| Crystal | Space group | System | Functional | Remark | Maximum zone-center phonon frequency (no LO-TO splitting) [cm⁻¹] | measured |
|---|---|---|---|---|---|---|
| V2Hf2CN3 | P4/mmm | - | PBEsol | without LO-TO splitting | 711 | - |
| Ta2Ba2O7 | Imma | - | r²SCAN+D3(BJ)-ATM | without LO-TO splitting | 853 | - |
| KSr2Nb3O10 | P4/mmm | - | PBEsol | without LO-TO splitting | 928 | - |
| Ru2Nb | I4/mmm | - | PBEsol | without LO-TO splitting | 234 | - |
| NiLaAs | I41md | - | MACE-MPA-0 (machine-learned potential) | without LO-TO splitting | 210 | - |
| ZnMgSSe | P-4m2 | (001)-plane biaxial strain: +1% | r2SCAN | without LO-TO splitting | 378 | - |
| Ag2MoWTa4 | Amm2 | - | PBEsol | without LO-TO splitting | 218 | - |
| SnMgF6 | Fm-3m | under an applied pressure of 4 GPa | r2SCAN | without LO-TO splitting | 702 | - |
| high-pressure delta-V2O5 | - | [001]–[010] shear strain: +3% | r2SCAN | without LO-TO splitting | 971 | unstrained V2O5 (layered V2O5 (PDF 41-1426), Pmmn): highest zone-centre phonon 996 cm⁻¹ (powder, operando Raman spectroscopy) |
| SnHf2Se6 | P-3m1 | - | optB88-vdW | without LO-TO splitting | 251 | - |
| CoMo2B2 | Immm | (001) biaxial strain, ε_∥ = +1%, ε_⊥ = 0 | PET-OMAD-S (machine-learned potential) | without LO-TO splitting | 593 | - |
| MoTa4 | R-3m | - | SevenNet-l3i5 (machine-learned potential) | without LO-TO splitting | 166 | - |